{"compound": "KNa2Zn3Sb3 (potassium sodium zinc antimonide)", "space_group": "Cm, monoclinic", "method": "HSEsol", "ΔE_f [eV/atom]": -0.4}
{"compound": "K3RuO4 (potassium ruthenium oxide)", "space_group": "I-42m, tetragonal", "method": "DFT-r2SCAN", "calculated E_g^dir [eV]": 0.98}
{"compound": "LiTaFe2H6 (lithium tantalum iron hydride)", "space_group": "Fm-3m, cubic", "method": "DFT-r2SCAN", "total magnetic moment per atom [Bohr magnetons per atom]": 0.0}
{"compound": "potassium ferrite", "space_group": "P41212, tetragonal", "lab value": "KFeO2 (Pbca): ordered moment 3.91 μB (for Fe)", "method": "r²SCAN+U", "maximum on-site magnetic moment [Bohr magnetons]": 3.68, "magnetisation μ_0M [T]": 0.00, "lowest energy among non-FM spin configurations, referenced to FM [meV per magnetic atom]": -319}
{"compound": "Li3AgGe (lithium silver germanide)", "space_group": "P-6m2, hexagonal", "method": "r²SCAN+rVV10", "mass density [g/cm^3]": 3.64, "cohesive energy E_c [eV/atom]": 2.56, "total DOS at the Fermi energy [per eV per atom]": 0.229}
{"compound": "Lu3HgN (lutetium mercury nitride)", "space_group": "Pm-3m, cubic", "method": "DFT-r2SCAN", "G [GPa]": 85.8, "Young's modulus E [GPa]": 204}
{"compound": "Li2MnCrO4", "space_group": "C2/m", "method": "r²SCAN+U", "calculated E_g^dir [eV]": 1.22}
{"compound": "V3GaN", "space_group": "Cmcm", "method": "DFT-r2SCAN", "remark": "the magnetic order is undecided", "total magnetic moment per atom [Bohr magnetons per atom]": 0.0}
{"compound": "YFe2Si2 (yttrium iron silicide)", "space_group": "I4/mmm, tetragonal", "method": "DFT-r2SCAN", "G [GPa]": 73, "Young's modulus E [GPa]": 184}
{"compound": "spinel ZnY2Se4", "method": "DFT-r2SCAN", "calculated band gap [eV]": 0.7}
{"compound": "NaSiAsO5", "space_group": "P1, triclinic", "method": "DFT-r2SCAN", "cell volume per atom [Å^3/atom]": 10}
{"compound": "KCrO2", "space_group": "Fd-3m", "method": "r²SCAN+U", "calculated E_g^dir [eV]": 2.86}
{"compound": "InTi2Cl6 (indium titanium chloride)", "space_group": "C2/m, monoclinic", "method": "r²SCAN+U+rVV10", "ΔE_f [eV/atom]": -1.7}
{"compound": "NaSbSe2", "space_group": "R-3m, rhombohedral", "lab value": "NaSbSe2 (β, NaCl type, high-temperature modification, Fm-3m): density 4.68 g/cm³ (directly measured, not X-ray density)", "method": "DFT-r2SCAN", "mass density [g/cm^3]": 4.86, "energy relative to competing phases [meV/atom]": 33, "cohesive energy E_c [eV/atom]": 2.89}
{"compound": "Mn3(BO3)2", "space_group": "Pnnm", "method": "DFT-r2SCAN", "maximum on-site magnetic moment [Bohr magnetons]": 4.20, "magnetisation μ_0M [T]": 0.00, "lowest energy among non-FM spin configurations, referenced to FM [meV per magnetic atom]": -35}
{"compound": "LiLaMnTe3", "space_group": "Cmcm", "method": "a test of r²SCAN's magnetic order (no splitting calculated)", "average altermagnetic spin splitting (HSE06) [eV]": 0.000}